Calculated properties

BaLaIr₂Ge₂ (barium lanthanum iridium germanide) in P4mm by PBEsol => volume 23 Å^3/atom
4H-tin(IV) sulfide by HSE06+D3(BJ) => calculated direct gap E_g,dir 2.384 eV; vs experiment: SnS2 (P-3m1): smallest direct gap 2.88 eV (optical measurement)
TiHfSb (titanium hafnium antimonide) in I4/mmm by MS2 => DOS near E_F (about ±0.2 eV) 0.955 states/eV per atom
intermetallic TiPd₂Cd in P4/mmm by HISS => DOS near E_F (about ±0.2 eV) 0.475 states/eV per atom, avg. Fermi velocity v_F 5.293 10⁵ m/s
stannite CCdTS in I4̄2m, +1.2% uniaxial deformation along [001] by r²SCAN => elastic strain energy 0.413 meV atom⁻¹, applied uniaxial stress (σ > 0 for tension) 0.531 GPa
KTaAs₂ (potassium tantalum arsenide) in I4̄2d by WC => volume 33 Å^3/atom
D022 Ni₃W by AM05 => formation energy per atom -0.1 eV per atom
B2AlP2As in I-4m2 by PBEsol => calculated bandgap 0.5 eV
intermetallic Sr₂Ni₃ in P3̄m1 by OFR2 => volume 24 Å^3/atom
intermetallic MgPt₂In in I4/mmm by LDA => formation energy per atom -0.7 eV per atom
SrBi₂ZrO₆ (strontium bismuth zirconium oxide) in R3 by r²SCAN => hole eff. mass (directional harmonic avg.) 3.705 mₑ
CdGe2Br6 in C2/m by HSE06 => calculated bandgap 3.3 eV
Sc4HfZrCo6 in I4/mmm by r2SCAN+rVV10 => DOS near E_F (about ±0.4 eV) 0.392 states/eV per atom, spin polarisation of the electronic states near the Fermi level 37.07 %, maximum local spin moment 1.171 μB
Al₂PSb in R3m, biaxial ε_∥ = -3%, (101̄0) plane by r²SCAN => lattice constant c 19.67 angstrom, ρ 3.611 g/cm³, nearest-neighbor distance averaged over all atoms 2.413 angstrom, minimum first-shell coordination distance d_min of P 2.331 angstrom, maximum distance from P to its first-shell neighbors 2.474 angstrom, perpendicular strain ε_⊥ along the (101̄0) normal 2.038 %
MgZnS₂ (magnesium zinc sulfide) in I4₁/amd by r²SCAN => formation energy per atom -1.2 eV per atom
zircon-type ScVO4 in I41/amd by HSE06 => calculated direct gap E_g,dir 4.104 eV; vs experiment: optical gap 3.49 eV (77 K, lowest band of the luminescence excitation spectrum)
KLiO₄Se in F4̄3m by WC => volume 19 Å^3/atom
Rb₂GaScO₄ (rubidium gallium scandium oxide) in P2/m, same cell size and shape as K₂GaScO₄ by vdW-DF3-opt1 => calculated direct gap E_g,dir 3.218 eV
intermetallic Sc₂RuSn in P4/mmm by PBEsol => elastic constant C13 76.50 GPa, elastic constant C33 89.05 GPa, elastic constant C44 40.34 GPa, isotropically averaged Drude plasma energy 3.898 eV, Drude ħω_p (ab-plane component) 3.761 eV, ħω_p,c 4.158 eV
MgCd₂HgSe₄ (magnesium cadmium mercury selenide) in Pmm2 by PBEsol => shear modulus (VRH average) 14.95 GPa, isotropic Young's modulus in the Voigt–Reuss–Hill (VRH) scheme 40.82 GPa, VRH Poisson's ratio 0.365, longitudinal sound speed in the polycrystalline material 3.506 km/s, S-wave velocity of the polycrystalline material 1.617 km/s
intermetallic V₅Pd in Cmmm, -0.75% uniaxial deformation along [001] by SevenNet-l3i5 (machine-learned potential) => volume 14 Å^3/atom
HfZrCl₄ (hafnium zirconium chloride) in Pm by HSE06+D3 => volume 21 Å^3/atom
zirconium sulfocarbide MAX phase, biaxial ε_∥ = -1.5%, (101̄0) plane by HSE06 => DOS near E_F (about ±0.2 eV) 0.175 states/eV per atom
Ba₅OSb₂Te in P4/mmm, same cell size and shape as Ba₅Sb₂OSe by PBEsol (remark: without LO-TO splitting) => highest phonon wavenumber at q = 0 (without LO–TO splitting) 241 1/cm
LaYCu2Si2 in P-3m1 by vdW-DF2 => formation energy per atom -0.6 eV per atom
Ta₂TiN₃ (tantalum titanium nitride) in P6̄2c by HSE06 => calculated bandgap 0.0 eV
Zn2SSe in P-4m2, +2.4% biaxial strain in the (001) plane, other dimensions held by PET-OMAD-S (machine-learned potential) => elastic strain energy 10.62 meV atom⁻¹, average in-plane normal stress (+ tensile, − compressive) 3.248 GPa
AsMg₂Na₂P in P4mm by PBEsol (remark: doubtful) => static k value 18
Na₂LiNbS₄ (sodium lithium niobium sulfide) in P4̄2m by PET-OMat-S (machine-learned potential) => bulk modulus B_0 10 GPa
intermetallic Cu₃Sn in P6₃/mmc by HSE06 => volume 14 Å^3/atom; vs experiment: Cu3Sn (Cmcm): volume 14.28 Å³/atom (293 K, diffraction)
SrGa2Si2 in P-3m1 by PBEsol => lowest zone-center optical phonon frequency (negative if imaginary) 27.42 1/cm
CsRb₃S₂ (cesium rubidium sulfide) in P4̄m2 by SevenNet-l3i5+D3(BJ) (machine-learned potential) => elastic constant C44 4.02 GPa, VRH Poisson's ratio 0.340, longitudinal sound speed in the polycrystalline material 2.784 km/s, S-wave velocity of the polycrystalline material 1.370 km/s, Debye temperature (elastic) 133.7 K